Computed values

rhombohedral ordered Ga₀.₂₅Al₀.₇₅As₀.₂₅Sb₀.₇₅ [R3m], (112̄0) slab, 10.8 Å thick film by PBE → E_surf 0.50 J/m2
tetragonal HfSnSi₂O₈ [I4̄m2], Ti_Sn defect, 1 out of 4 by PBE → a-axis length 6.582 Å, length of lattice vector c 6.033 Å, average distance from the impurity site to the 8 nearest atoms 2.146 Å, ΔV_atom/V_atom -1.169 %
CuAu-ordered Al₀.₅Ga₀.₅N by r²SCAN → average high-frequency dielectric constant 4.806; vs lab value: Al0.5Ga0.5N (alloy, P63mc): electronic permittivity = 4.4 (film, in the basal plane, infrared ellipsometry)
orthorhombic HfTaSi [Fmmm] by PBE → a-axis length 5.154 Å, lattice constant b 8.821 Å, length of lattice vector c 9.126 Å
monoclinic Si₅C₃Ge₂ [Cm] by PBEsol (remark: doubtful: it relaxed to a cell whose proportions differ from the given one's by over 8%) → formation enthalpy 0.18 eV/atom
CsCl-type NiAl, (110) slab, 4.0 Å thick film by AM05 (remark: doubtful: it includes the strain energy of another functional's geometry) → E_surf 2.10 J/m2
GaAs [R-3m], (0001) surface, 6.7 Å film by PBE0@PBE → ionisation energy 5.29 eV; vs lab value: GaAs (F-43m): ionisation energy = 5.5 eV (photoemission threshold)
monoclinic ordered W₀.₅Mo₀.₅Se₂ [C2/m] by PBE+D3(BJ) → a-axis length 26.14 Å, lattice constant b 3.279 Å, length of lattice vector c 5.680 Å, ρ_calc 8.328 g/cm³, average nearest-neighbor distance 2.529 Å, cell angle beta (conventional cell) 102.5 °